First-principles data

NaAuF2 [P63/mmc, No. 194] by PET-MAD-S 1.6 (machine-learned potential) (remark: without LO-TO splitting) => highest phonon wavenumber at q = 0 (without LO–TO splitting) 375 1/cm
hcp Ag [P63/mmc, No. 194] by SCC-DFTB (tight binding) => min. optical phonon freq. at Γ (imag. as negative) 39.58 1/cm
ordered Hg0.25Zn0.75Se0.25Te0.75 [R3m, No. 160] by SevenNet-l3i5 (machine-learned potential) => min. optical phonon freq. at Γ (imag. as negative) 22.11 1/cm
LaNbO4 [I41/amd, No. 141] by r2SCAN meta-GGA => mass density 4.969 g/cm³, average distance from each atom to its closest neighbor 1.948 Å, a 7.581 Å, lattice constant c 6.880 Å, mean bond length at the Nb site for 4-fold coordination 1.848 Å; vs experiment: LaNbO4 (monoclinic, C2/c): density = 5.906 g/cm³ (powder, X-ray density, XRD unit cell)
Zr4AlC2As [P-6m2], on the lattice of Zr4SnC2As by r2SCAN meta-GGA => average distance from each atom to its closest neighbor 2.488 Å, ⟨d⟩ from the Al site to its 12 NNs 3.252 Å
As2ZrO5 [Cmc21, No. 36] by LC-ωPBE => calculated band-gap energy 9.06 eV
A15 V3Pb by PET-OMat-S (machine-learned potential) => heat of formation 0.22 eV/atom
TeSeO4 [Pmc21, No. 26] by DFT (PBEsol) => effective mass of electrons 0.88 m_e
BaPdZnAl [R3m, No. 160] by PET-OMat-S (machine-learned potential) => mean atomic volume 25.3 Å^3/atom
Pb2Nb2O7 [Cmc21, No. 36] by DFT (PBEsol) => calculated minimum vertical band gap 2.641 eV
M-type LuTaO4, -0.8% (001) biaxial strain by HSE06 hybrid DFT => calculated minimum vertical band gap 5.832 eV
CdHg3SeTe3 [R3m] by PET-MAD-S 1.6 (machine-learned potential) => heat of formation -0.32 eV/atom
Ru2Al3 [I4/mmm, No. 139], -1.5% (110) biaxial strain by r2SCAN meta-GGA => mean atomic volume 13.2 Å^3/atom
InSiTe3 [P-31m, No. 162], +1.6% (0001) biaxial strain by HSE06+D3 => calculated minimum vertical band gap 1.315 eV, E_strain 4.763 meV per atom, ⟨σ∥⟩ (tension positive) 1.491 GPa
LuTi2Al4 [I4/mmm, No. 139] by DFT (PBEsol) => mean atomic volume 17.6 Å^3/atom
Mn2CoGa [F-43m, No. 216], +1.2% (001) biaxial strain by DFT (PBEsol) (remark: doubtful) => magnetic moment 0.50 μB per atom; vs experiment: unstrained Mn2CoGa (F-43m): saturation moment per atom = 0.5125 μB (polycrystal, 5 K, SQUID VSM magnetisation)
Mn5HgS2Te4 [P3m1, No. 156] by PET-OMat-S (machine-learned potential) (remark: not the ground state) => K0 34 GPa
Cd2Be2SSe3 [P3m1] by r2SCAN meta-GGA => min. optical phonon freq. at Γ (imag. as negative) 26.71 1/cm
Ruddlesden-Popper Ba2SnO4 [I4/mmm, No. 139], +1.6% (001) biaxial strain by r2SCAN meta-GGA => calculated minimum vertical band gap 3.687 eV
pyrite-type GeO2 by r2SCAN meta-GGA => mean atomic volume 8.6 Å^3/atom; vs experiment: GeO2 (P42/mnm): volume = 9.22 Å³/atom (diffraction)
RbHg2InSe4 [I222] by DFT-LDA => calculated minimum vertical band gap 0.979 eV
YScAlN3 [P3m1, No. 156] by DFT (PBEsol) (remark: doubtful: the gap is so narrow that the bands may be inverted) => effective mass of electrons 0.27 m_e
ordered Cd0.25Hg0.75Te [I-42m, No. 121] by PET-OMAD-S (machine-learned potential) => mean atomic volume 34.5 Å^3/atom
ScNiC2 [P4/nmm, No. 129] by r²SCAN+rVV10 => mean atomic volume 10.1 Å^3/atom